## Hg3B2O6 (R-3c), sheet, 2 layers
DFT (LDA) results
cleaving energy: 0.86 J/m^2

## As5 Ga1 In4 (Cm)
DFT (r2SCAN) results
a: 7.374 angstrom
unit-cell edge length b: 4.277 angstrom
lattice parameter c: 17.53 angstrom
density: 5.481 g/cm3
average nearest-neighbour interatomic distance: 2.585 angstrom
mean bond length at the In site for 4-fold coordination: 2.630 angstrom

## 4H-ZnS (P63mc), neutral Zn vacancy (site 1 of 2), 32-atom cell
DFT (LDA) results
remark: doubtful: the moment doesn't fit the electron count, so bands are partly filled on this k-mesh
total spin moment per cell: 0.678 μ_B
largest on-site spin moment: 0.136 μ_B

## 1T-Nb₂CS₂, sheet, 1 layer
PBE+D3(BJ) results
formation energy: -0.96 eV atom⁻¹

## CdHgSSe (R3m)
DFT-PBE results
formation energy: -0.38 eV atom⁻¹

## Ni (Fm3̄m)
DFT (r2SCAN) results
density of electronic states g(E) within roughly 0.4 eV on either side of the Fermi level: 1.181 states/eV per atom
electron spin polarization in an energy window around EF: -77.01 %
G_VRH: 109.8 GPa
isotropic Young's modulus in the Voigt–Reuss–Hill (VRH) scheme: 282.2 GPa
elastic tensor component C11: 313.8 GPa
elastic tensor component C12: 171.8 GPa
measured: shear modulus 78 GPa (approximate value), Young's modulus 206 GPa (fcc), C11 250 GPa (298 K), C12 150 GPa (fcc, single crystal, 300 K)

## scheelite LaNbO₄
HSE06@PBE results
calculated Eg^dir: 6.242 eV
measured: LaNbO4 (monoclinic fergusonite, C2/c): band gap 4.35 eV (powder, UV-vis diffuse reflectance)

## In (I4/mmm), (100) surface, 10.1 Å film
PET-MAD-S 1.6 (machine-learned potential) results
surface energy: 0.40 J/m^2
measured: In (I4/mmm): mean surface energy 0.63 J/m² (generally measured just below melting point)

## wurtzite SiGe (P63mc), (10-10) surface, 13.5 Å film, hydrogen-capped
DFT (r2SCAN) results
ionization energy: 4.44 eV

## Ni3Cu3Sn2 (P-6m2)
DFT-PBEsol results
a: 5.345 angstrom
lattice parameter c: 4.223 angstrom

## Al1 Cu2 In1 O4 (P3̄m1), silicon incorporated on the aluminum sublattice (Si_Al), 1 in 4
DFT-PBE results
substitution energy E_sub: 2.99 eV

## Fe2CoNi (P4/mmm)
DFT-PBEsol results
density of electronic states g(E) within roughly 0.4 eV on either side of the Fermi level: 1.157 states/eV per atom
electron spin polarization in an energy window around EF: -17.19 %
largest on-site spin moment: 2.566 μ_B

## Ge6 Ti2 W1 (C222)
DFT (LDA) results
density of electronic states g(E) within roughly 0.2 eV on either side of the Fermi level: 0.315 states/eV per atom

## Ga4ScAl3O12 (P1)
r2SCAN+rVV10 results
formation energy: -2.79 eV atom⁻¹

## 1T-TiSe₂, neutral native titanium interstitial (Tiᵢ), 27-atom cell
DFT (LDA) results
density of electronic states g(E) within roughly 0.4 eV on either side of the Fermi level: 0.460 states/eV per atom

## Si5C (I-4m2), (100) surface, 7.1 Å film, hydrogen-capped
DFT (r2SCAN) results
calculated electronic band gap: 0.37 eV

## β1-NiZn, neutral antisite zinc on the nickel sublattice (Zn_Ni), 32-atom cell
DFT-PBEsol results
density of electronic states g(E) within roughly 0.4 eV on either side of the Fermi level: 0.381 states/eV per atom

## α-NiS (P63/mmc), (10-10) surface, 5.9 Å film
DFT-PBE results
remark: doubtful: it includes the strain energy of another functional's geometry
surface energy: 0.34 J/m^2

## Al1 Ga1 N2(112̄0) (P3m1), 7.9 Å film
PBE+D3(BJ) results
electron affinity χ: 3.52 eV

## B1 MgO(110), 15.0 Å film
DFT-PBEsol results
electron affinity χ: 2.57 eV
measured: MgO (Fm-3m): electron affinity 1 eV

## As3 Lu2 P1 Sc2 (I4/mmm)
DFT-PBE results
formation energy: -1.42 eV atom⁻¹

## Al1 La1 N6 Sc4 (C2/m)
DFT-PBEsol results
calculated electronic band gap: 0.32 eV

## Ga1 S6 Ti2 Tl1 (Pmm2)
MS2 results
calculated maximum gap around the Fermi energy: 0.918 eV
calculated electronic gap between occupied and empty levels: 0.918 eV

## Lu1 O8 V2 Y1 (I4̄)
DFT-PBE results
formation energy: -2.99 eV atom⁻¹

## Ge1 Pd6 Si2 (P6̄)
MACE-MPA-0 (machine-learned potential) results
G_VRH: 49.01 GPa
isotropic Young's modulus in the Voigt–Reuss–Hill (VRH) scheme: 133.5 GPa
highest phonon frequency at q = 0 for the cell used in the calculation: 347.2 cm⁻¹
ΔE_mix vs. P31m Pd₂Si and P31m Pd₂Ge: -14.12 meV atom⁻¹
Poisson's ratio (Voigt–Reuss–Hill average): 0.362
longitudinal sound speed in the polycrystalline material: 4.863 km s⁻¹

## Ga2InN3 (P-3m1), Cd substituting for In, 1 in 4
DFT-PBE results
remark: doubtful: the moment doesn't fit the electron count, so bands are partly filled on this k-mesh
total spin moment per cell: 0.775 μ_B
largest on-site spin moment: 0.059 μ_B

## pseudocubic CdIn₂Se₄, neutral selenium vacancy defect (v_Se), 28-atom cell, from the pure elements
DFT-PBEsol results
defect formation enthalpy ΔHf: 2.02 eV

## Al2 As1 Ga4 P5 (P1)
DFT-PBEsol results
formation energy: -0.43 eV atom⁻¹

## C1 N1 Zr2 (Pmmm), under +3% of biaxial strain in the (100) plane ({110} on the underlying cubic axes)
DFT (r2SCAN) results
density of electronic states g(E) within roughly 0.4 eV on either side of the Fermi level: 0.241 states/eV per atom

## Ir1 Si2 Ti1(010) (P2₁/m), 8.0 Å film
DFT (r2SCAN) results
remark: doubtful: it includes the strain energy of another functional's geometry
surface energy: 1.37 J/m^2

## VIrO4 (Cmmm), (100) surface, 6.3 Å film
DFT (LDA) results
surface energy: 1.23 J/m^2

## Li2 Sn5(100) (P4/mbm), 15.3 Å film
DFT (LDA) results
remark: doubtful: it includes the strain energy of another functional's geometry
surface energy: 0.61 J/m^2